Computed values

compound & space group & system & functional & remark & result & lab value \\
\hline
hexagonal molybdenum & P63/mmc & - & PBE & - & density 9.873 g/cc; mean nearest-neighbour distance 2.758 Å; lattice constant a 2.758 Å; cell length c 4.899 Å; Mo-site bond length averaged over the 12 nearest neighbours 2.840 Å & Mo (bc cubic, Im-3m): density 10.2 g/cm³ (293 K) \\
trigonal In4Se3S & P3m1 & - & r2SCAN+D3(BJ) & - & cell volume per atom 28.9 A^3/atom & - \\
orthorhombic H2MnFeO4 & Pmc21 & - & WC & - & average DOS within approximately ±0.4 eV of the Fermi level 0.300 states/eV per atom; spin polarization P close to the Fermi level -96.75 %; largest on-site spin moment 3.709 μB & - \\
beta-copper mercury iodide & - & +2.4% biaxial strain in the (100) plane & r2SCAN & - & cell length c 12.92 Å; density 5.826 g/cc; mean nearest-neighbour distance 2.654 Å; min. I–1NN distance 2.618 Å; maximum first-shell bond length around iodine 2.865 Å; εzz (z normal to the (100) plane) -2.858 % & unstrained Cu2HgI4 (I-42m): a = 6.092, c = 12.243 Å (diffraction); unstrained Cu2HgI4 (tetragonal (red), I-42m): density 6.116 g/cm³ \\
monoclinic ScGa3O6 & Cm & +1% biaxial strain in the (001) plane & PBEsol & - & electron effective mass m* 0.28 mₑ & - \\
hexagonal Ni4InBi & P-6m2 & - & MACE-MPA-0 (machine-learned potential) & - & cell volume per atom 14.9 A^3/atom & - \\
orthorhombic Ru3NiSi8 & Pmmm & - & PBEsol & - & cell volume per atom 14.2 A^3/atom & - \\
Sr2RuTiO6 & P4/mmm & - & PBEsol & doubtful & largest on-site spin moment 0.312 μB & - \\
monoclinic ScAlN2 & Cm & +1.5% uniaxial strain along [001] & LAK & doubtful & reciprocal of the direction-averaged inverse hole effective mass 2.208 mₑ & - \\
hexagonal W6ZnSiSe6 & P-6 & at 3 GPa & revPBE & - & average DOS within approximately ±0.4 eV of the Fermi level 0.292 states/eV per atom & - \\
SnSSe & - & sheet, +2% biaxial strain in its plane & PET-OMAD-S (machine-learned potential) & without LO-TO splitting & highest Γ-point phonon frequency 309 cm⁻¹ & - \\
fluorite-type tin dioxide & Fm-3m & - & r2SCAN & - & cell volume per atom 10.9 A^3/atom & SnO2 (P42/mnm): volume 11.91 Å³/atom (diffraction) \\
cubic HfNbC2 & Fd-3m & - & MACE-MPA-0 (machine-learned potential) & - & transverse sound velocity vt of the polycrystalline aggregate 4.333 km/s; θD^el 626.3 K & - \\
trigonal TiMoN2 & P-3m1 & +3% uniaxial strain along [1-100] & PBE & - & average DOS within approximately ±0.2 eV of the Fermi level 0.331 states/eV per atom; average Fermi velocity 3.280 10⁵ m/s; total energy per atom referenced to zero strain 11.63 meV atom⁻¹; uniaxial stress (tension positive) 12.38 GPa & - \\
tetragonal Li2TaNbO6 & P4/m & - & PBE & - & calculated Eg^dir 2.404 eV & - \\
trigonal Mg2SSe & P3m1 & - & PBEsol+D3(BJ) & - & cell volume per atom 24.1 A^3/atom & - \\